crystal & symmetry & system & theory & volume per atom [Å^3/atom] & experiment \\
\hline
CaMgSe2 & R3m & - & PET-MAD-S 1.6 (machine-learned potential) & 23 & - \\
TaRuCo & P6$_{3}$/mmc, hexagonal & - & r2SCAN & 14 & - \\
Zr$_{2}$Ti$_{3}$VO$_{2}$ & Imm2, orthorhombic & uniaxially strained by -3.6% along [010] & r2SCAN+D3(BJ)+SOC & 14 & - \\
BaSrV$_{2}$O$_{7}$ & C2, monoclinic & - & r2SCAN & 17 & - \\
Zr$_{4}$PdAg & Cmmm, orthorhombic & - & r2SCAN+SOC & 21 & - \\
Ta3TiV2N6 & P-6 & - & r2SCAN & 10 & - \\
Fe3Si & Fm-3m & -0.8% uniaxial strain along [001] & PBEsol & 11 & unstrained Fe3Si (Fm-3m): volume 11.34 Å³/atom (diffraction) \\
Ag$_{2}$CdSnSe$_{2}$Te$_{2}$ & Fmm2, orthorhombic & - & PBEsol & 30 & - \\
Sc$_{3}$Se$_{2}$S$_{2}$ & C2/m, monoclinic & (001)-plane biaxial strain: +3% & HISS+SOC & 22 & - \\
InGa3PSb3 & P3m1 & - & PBEsol & 28 & - \\
Cu$_{2}$GeSSe$_{2}$ & Cmc2$_{1}$, orthorhombic & (010)-plane biaxial strain: +2.4% & MACE-MPA-0 (machine-learned potential) & 22 & - \\
MgTlBiCl$_{6}$ & P312, trigonal & - & r2SCAN & 31 & - \\
HfNbGe2 & Imm2 & - & r2SCAN & 19 & - \\
Al$_{3}$N$_{2}$As & P3m1, trigonal & - & TPSS & 14 & - \\
Ba$_{2}$AuSb & R$\bar{3}$m, rhombohedral & - & r2SCAN & 35 & - \\
Ti$_{2}$VAu & P4$_{2}$/mmc, tetragonal & - & PET-MAD-S 1.6 (machine-learned potential) & 16 & - \\